{"compound": "monoclinic Ba2 O6 Sn1 Ti1", "space_group": "#12", "system": "at the lattice parameters of Ba2PbSnO6", "method": "HSE06", "computed band gap [eV]": 3.4}
{"compound": "orthorhombic Fe1 Ir5", "space_group": "#65", "system": "uniaxial strain ∥ [100]: +2.4%", "method": "LDA", "density of states within about 0.4 eV of the Fermi level [states/eV per atom]": 1.159, "largest spin moment on one atom [μB]": 1.879}
{"compound": "RbBaAs", "space_group": "F-43m", "system": "on the lattice of RbBaP", "method": "HSE06", "computed smallest direct gap [eV]": 1.820}
{"compound": "TiSiO4", "space_group": "Cmmm", "method": "r2SCAN", "lowest optical phonon at the zone centre (negative if imaginary) [cm⁻¹]": 122.6}
{"compound": "CaSb2SnO6", "space_group": "R3", "method": "r2SCAN", "remark": "doubtful", "elastic Debye temperature [K]": 309.1}
{"compound": "Ni5AuSn6", "space_group": "R-3", "system": "-0.75% biaxial strain in the (0001) plane", "method": "r2SCAN", "lowest optical phonon at the zone centre (negative if imaginary) [cm⁻¹]": 70.11}
{"compound": "tetragonal Cu2 Ga1 In1 Se4", "space_group": "#82", "method": "MS0", "formation energy [eV per atom]": -0.4}
{"compound": "orthorhombic Nb2 O5", "space_group": "#59", "method": "PET-MAD-S 1.6+D3(BJ) (machine-learned potential)", "volume [Å³ per atom]": 14, "observed": "Nb2 O5 (C2/c): volume = 11.91 Å³/atom (diffraction)"}
{"compound": "rhombohedral Hf2 Mo3 Nb1", "space_group": "#166", "method": "PET-OMAD-S (machine-learned potential)", "formation energy [eV per atom]": -0.1}
{"compound": "cubic Al1 Hf1 Ir2", "space_group": "#225", "system": "at the lattice parameters of MgHfIr2", "method": "HSE06", "computed band gap [eV]": 0.0}
{"compound": "cubic Be4 In1 Ir1", "space_group": "#216", "system": "at the lattice parameters of Be4IrAl", "method": "MS-B86bl", "computed band gap [eV]": 0.2}
{"compound": "Zn7S6Se", "space_group": "R3m", "method": "PBEsol", "remark": "without LO-TO splitting", "highest zone-center phonon [cm⁻¹]": 337}
{"compound": "rhombohedral Cl1 F2 Li1", "space_group": "#166", "method": "TASK", "computed smallest direct gap [eV]": 2.672}
{"compound": "cubic Ag3 Na1 Se4 Si1", "space_group": "#215", "method": "r2SCAN", "volume [Å³ per atom]": 30}
{"compound": "monoclinic Ba2 Ca1 S3 Se1 Sn1", "space_group": "#6", "method": "PET-MAD-S 1.6 (machine-learned potential)", "formation energy [eV per atom]": -1.9}
{"compound": "NaInZrF6", "space_group": "P312", "system": "on the lattice of NaInTiF6", "method": "G0W0+BSE", "binding energy of the lowest direct exciton [eV]": 1.390, "energy of the lowest bright exciton [eV]": 5.994, "refractive index at 589 nm with excitons": 1.633}
{"compound": "tetragonal Pb1 Se2 Sn1", "space_group": "#123", "system": "(001) in-plane biaxial strain of +1.6%, no out-of-plane cell relaxation", "method": "BEEF-vdW", "lowest optical phonon at the zone centre (negative if imaginary) [cm⁻¹]": -75.34}
{"compound": "2H-WS2", "method": "LDA", "volume [Å³ per atom]": 17, "observed": "volume = 17.68 Å³/atom (diffraction)"}
{"compound": "tetragonal Cu2 Ge4 Ti1 V1", "space_group": "#99", "method": "PBEsol", "volume [Å³ per atom]": 14}
{"compound": "cubic Ir7 Ti1", "space_group": "#225", "system": "biaxially strained by +1% in the (001) plane", "method": "r2SCAN", "volume [Å³ per atom]": 14}
{"compound": "TiRuAl2", "space_group": "F-43m", "method": "LDA", "remark": "doubtful: it includes the strain energy of another functional's geometry", "formation energy [eV per atom]": -0.6}
{"compound": "monoclinic Al1 Ga1 Zn2", "space_group": "#12", "system": "at a pressure of 8 GPa", "method": "MACE-MPA-0 (machine-learned potential)", "remark": "without LO-TO splitting", "highest zone-center phonon [cm⁻¹]": 287}
{"compound": "monoclinic Ba1 Ca3 Ge4 Zn4", "space_group": "#12", "method": "PBEsol", "volume [Å³ per atom]": 22}
{"compound": "Cd5Se3Te2", "space_group": "Imm2", "method": "r2SCAN", "formation energy [eV per atom]": -0.7}